Q: What does MACE-MPA-0+D3(BJ) (machine-learned potential) give for YScHf2O7 (C2)?
A: The lowest optical phonon at the zone centre (negative if imaginary) is 51.33 cm⁻¹.

Q: What does HSE06@PBE give for RbF (P63/mmc)?
A: The calculated smallest direct gap is 6.840 eV.
In the lab, RbF (Fm-3m) shows a band gap of 10.0 eV (approximate value).

Task: estimate the r2SCAN result for Mg4As2O9 (No. 147) (at 4 GPa).
Answer: mean electron mass 0.40 electron masses

Q: What does PBE give for CdHgS2 (No. 123)?
A: The lowest optical phonon at the zone centre (negative if imaginary) is 46.07 cm⁻¹.

Task: estimate the PET-MAD-S 1.6 (machine-learned potential) result for tetragonal Mo2N.
Answer: energy of formation -0.33 eV per atom
When it is measured, the formation enthalpy is -0.283 eV per atom (at 298 K, by combustion calorimetry).

Q: What does PBEsol give for In2Sc2YN5 (No. 44) (+1.6% biaxial strain in the (001) plane) (remark: without LO-TO splitting)?
A: The top optical phonon is 583 cm⁻¹.

Q: What does PBEsol give for NiPd2RuSi4 (No. 6) (-2.4% uniaxial strain along [100])?
A: The volume is 13.4 Å³ per atom.

Q: What does PBEsol give for PtMn3N (No. 166) (at 4 GPa)?
A: The density of states within about 0.4 eV of the Fermi level is 1.190 states/eV per atom and the largest spin moment on one atom is 1.634 μB.

Q: What does HSE06@PBE give for ZnS (No. 186) (started as P63mc (form 1))?
A: The calculated band gap is 3.16 eV.
Experimentally, ZnS (β (cubic)) has a band gap of 3.6 eV (direct).

Task: estimate the HSE06@PBE result for GeSi2N4 (P21/m) (+1.6% uniaxial strain along [010]).
Answer: calculated smallest direct gap 5.308 eV

Q: What does PET-OMAD-S (machine-learned potential) give for 27R-SiC (-1.5% uniaxial strain along [1-100])?
A: The energy relative to the unstrained cell is 3.306 meV/atom and the uniaxial stress, positive in tension is -6.742 GPa.

Q: What does PBEsol give for rutile-type VF2 (+1% biaxial strain in the (001) plane, other dimensions held) (remark: doubtful)?
A: The lowest optical phonon at the zone centre (negative if imaginary) is 59.30 cm⁻¹.

Task: estimate the r2SCAN+rVV10 result for GeTiO3 (No. 221).
Answer: mean electron mass 0.29 electron masses

Q: What does MS2 give for a sheet of GeBiSbTe4 (remark: doubtful)?
A: The electron affinity is 4.72 eV.

Task: estimate the PBE result for MnTiSr2O6 (No. 123) (P4/mmm order with 33% unlike pairs) (remark: doubtful).
Answer: density of states within about 0.4 eV of the Fermi level 0.096 states/eV per atom and spin polarisation near the Fermi level 79.15 %

Task: estimate the SevenNet-0 (machine-learned potential) result for Cu3AgTi2 (No. 156).
Answer: lowest optical phonon at the zone centre (negative if imaginary) 47.01 cm⁻¹

Task: estimate the PBEsol result for MoWO5 (I4mm).
Answer: volume 17.6 Å³ per atom

Q: What does PBEsol give for Al2NP (No. 156) (+1.2% biaxial strain in the (10-10) plane)?
A: The energy relative to the unstrained cell is 2.840 meV/atom and the mean in-plane stress, positive in tension is 2.707 GPa.

Q: What does PET-OMat-S (machine-learned potential) give for CoBaOSe (No. 63)?
A: The volume is 21.7 Å³ per atom.

Q: What does RPBE give for Al3InAs4 (No. 215)?
A: The mean electron mass is 0.09 electron masses.

Task: estimate the PET-OMat-S (machine-learned potential) result for MnCaN2 (No. 194).
Answer: volume 10.9 Å³ per atom

Task: estimate the PBE result for ZrV4Ni5Sn5 (R3m).
Answer: lattice constant a 4.194 Å and lattice constant c 51.20 Å

Task: estimate the PBE result for PtFe2Mn (No. 25) (-1.5% uniaxial strain along [010]).
Answer: volume 13.4 Å³ per atom

Task: estimate the r2SCAN result for BiAgO2 (No. 99) (at 4.5 GPa).
Answer: volume 14.4 Å³ per atom

Task: estimate the PBEsol result for HfZrPb2O6 (No. 25) (+1% biaxial strain in the (001) plane) (remark: doubtful).
Answer: hole mass (harmonic mean over directions) 0.585 m_e

Task: estimate the LDA result for B1 InN (-2.25% biaxial strain in the (001) plane, other dimensions held).
Answer: calculated band gap 0.51 eV
Experimentally, unstrained InN (P63mc) has a band gap of 0.7 eV (approximate).

Task: estimate the PBEsol result for SnGeTe2 (R-3m) (+3.6% biaxial strain in the (0001) plane).
Answer: volume 29.3 Å³ per atom

Q: What does PBE give for H2TiTeO6 (No. 148)?
A: The energy of formation is -1.33 eV per atom.

Task: estimate the PET-OMAD-S (machine-learned potential) result for Zn2HgSeTe2 (No. 156) (+1.5% biaxial strain in the (10-10) plane) (remark: without LO-TO splitting).
Answer: top optical phonon 205 cm⁻¹

Q: What does LDA give for a two-dimensional structure of Sb2Te3 (+1% uniaxial strain in its plane, at right angles to a shortest lattice vector)?
A: The transverse strain in the plane is -0.150 %.

Task: estimate the PBE result for Bi2SnPb (No. 160) (at 4 GPa).
Answer: density of states within about 0.2 eV of the Fermi level 0.493 states/eV per atom and mean Fermi velocity 10.37 10⁵ m/s

Q: What does LDA give for sphalerite ZnSe (remark: without LO-TO splitting)?
A: The top optical phonon is 227 cm⁻¹.
When it is measured, the highest zone-centre phonon is 207 cm⁻¹ (zincblende, Raman scattering).